First-principles data

| crystal | space group | case | experiment | functional | bulk modulus [GPa] |
|---|---|---|---|---|---|
| ordered Sn0.5Ge0.1Si0.4 | Cm, no. 8 | - | - | MACE-MPA-0 (machine-learned potential) | 60 |
| SnCd3Se3Te | Amm2, no. 38 | - | - | GGA-PBEsol | 63 |
| Sn2CaS3 | P-3m1, no. 164 | - | - | WC | 62 |
| ordered Zr0.5Ti0.5TaN2 | Pmm2, no. 25 | - | - | PET-OMAD-S (machine-learned potential) | 275 |
| Sn2Mn2La | I4/mmm, no. 139 | - | - | PET-OMat-S (machine-learned potential) | 53 |
| HgCd6Se7 | R3m, no. 160 | - | - | PET-OMAD-S+D3(BJ) (machine-learned potential) | 56 |
| Sn4Cu2Ag | R-3m, no. 166 | - | - | PET-OMat-S (machine-learned potential) | 60 |
| MoHf4 | R-3m, no. 166 | - | - | GGA-PBEsol | 129 |
| CuBSSe | Cc, no. 9 | - | - | PET-OMAD-S (machine-learned potential) | 109 |
| CoMnB2 | Pmc21, no. 26 | at 6 GPa | - | GGA-PBEsol | 326 |
| CuSc2 | I4/mmm, no. 139 | - | - | PET-OMat-S (machine-learned potential) | 65 |
| Ni4Pd3Co | P4/mmm, no. 123 | - | - | EAM (force field) | 153 |
| Ag2Zn2AlGaS6 | P1 | - | - | r²SCAN | 72 |
| Hf5Sb4 | I4/m, no. 87 | - | - | MACE-MPA-0 (machine-learned potential) | 45 |
| PbSrBa2Te4 | P2/m, no. 10 | on the lattice of Ba2SrCaTe4 | - | r²SCAN | 37 |
| Pt5LuAs | P4/mmm, no. 123 | - | - | PET-OMat-S (machine-learned potential) | 178 |
| Cu5Ni2Rh | C2/m, no. 12 | - | - | MACE-MPA-0 (machine-learned potential) | 154 |
| AlPbPt6 | P4/mmm, no. 123 | - | - | GGA-PBEsol | 222 |
| InSe2 | P-3m1, no. 164 | - | - | rev-vdW-DF2 | 54 |
| Y5Zr3N8 | R-3m | - | - | PET-MAD-S 1.6 (machine-learned potential) | 175 |
| GaAl4BAs6 | P3m1 | - | - | GGA-PBEsol | 76 |
| B2PSb | P3m1, no. 156 | - | - | GGA-PBEsol | 129 |
| AlLiAgSc | F-43m, no. 216 | - | - | HSE06 | 79 |
| wurtzite ZnTe | - | - | ZnTe (F-43m): bulk modulus 51 GPa | Stillinger-Weber (force field) | 51 |
| Ag2SrS2 | I4/mmm, no. 139 | - | - | PBEsol+D3 | 79 |
| AlPtLa | C2/m, no. 12 | - | - | r²SCAN | 76 |
| Ir3AgCu4 | Cm | - | - | SevenNet-0 (machine-learned potential) | 182 |
| Hf5Ir | C2/m | on the lattice of Ta5Ir | - | PET-MAD-S 1.6 (machine-learned potential) | 203 |
| La2MgTe4 | R-3m, no. 166 | - | - | PET-MAD-S 1.6+D3(BJ) (machine-learned potential) | 37 |
| Cs2Ca2PAs | P4mm | - | - | HSE06 | 22 |
| FeGa3La4O12 | P-1, no. 2 | - | - | HSE06 | 178 |
| Hf3YN4 | P63/mmc, no. 194 | - | - | HSE06 | 247 |